Simulation summary

## SnCd₂SSe₂ [I4mm]
DFT (PBEsol) results
elastic modulus C44: 22.60 GPa
Poisson's ratio (Voigt–Reuss–Hill average): 0.324
longitudinal wave speed c_L in a polycrystal: 3.928 km s⁻¹
v_t (polycrystal): 2.003 km s⁻¹
Debye characteristic temperature from elastic data: 235.5 K

## Ag₂LiSi [Fm3̄m]
DFT (PBEsol) results
elastic modulus C44: 67.10 GPa
Poisson's ratio (Voigt–Reuss–Hill average): 0.319
longitudinal wave speed c_L in a polycrystal: 4.535 km s⁻¹
v_t (polycrystal): 2.340 km s⁻¹
Debye characteristic temperature from elastic data: 318.5 K

## body-centered cubic Na
DFT (PBEsol) results
elastic modulus C44: 6.35 GPa
Poisson's ratio (Voigt–Reuss–Hill average): 0.345
experiment: C44 4.2 GPa (cubic, single crystal, 298 K, adiabatic), Poisson's ratio 0.315 (bcc, 90 K)

## Zn₂CaO₃ [I4/mmm]
SevenNet-0 (machine-learned potential) results
elastic modulus C44: 48.41 GPa
Poisson's ratio (Voigt–Reuss–Hill average): 0.329
longitudinal wave speed c_L in a polycrystal: 6.208 km s⁻¹
v_t (polycrystal): 3.133 km s⁻¹
Debye characteristic temperature from elastic data: 463.0 K

## C14 Os₂Zr
PET-OMAD-S (machine-learned potential) results
elastic modulus C44: 63.07 GPa
Poisson's ratio (Voigt–Reuss–Hill average): 0.368
longitudinal wave speed c_L in a polycrystal: 4.790 km s⁻¹
v_t (polycrystal): 2.186 km s⁻¹
Debye characteristic temperature from elastic data: 288.4 K
experiment: Debye temperature 346 K (polycrystal, calorimetric, low-temperature heat capacity)

## antifluorite Ir₂P
DFT (PBE) results
elastic modulus C44: 46.70 GPa
Poisson's ratio (Voigt–Reuss–Hill average): 0.348
longitudinal wave speed c_L in a polycrystal: 5.069 km s⁻¹
v_t (polycrystal): 2.447 km s⁻¹
Debye characteristic temperature from elastic data: 335.4 K

## chalcopyrite GaP₀.₅As₀.₅
PET-OMAD-S (machine-learned potential) results
elastic modulus C44: 54.35 GPa
Poisson's ratio (Voigt–Reuss–Hill average): 0.256
theoretical Vickers hardness (H_v, empirical model): 6.259 GPa
longitudinal wave speed c_L in a polycrystal: 5.144 km s⁻¹
v_t (polycrystal): 2.948 km s⁻¹
Debye characteristic temperature from elastic data: 351.4 K

## rocksalt ScSb [Fm3̄m]
DFT (PBEsol) results
elastic modulus C44: 22.88 GPa
Poisson's ratio (Voigt–Reuss–Hill average): 0.280
longitudinal wave speed c_L in a polycrystal: 4.639 km s⁻¹
v_t (polycrystal): 2.564 km s⁻¹
Debye characteristic temperature from elastic data: 292.9 K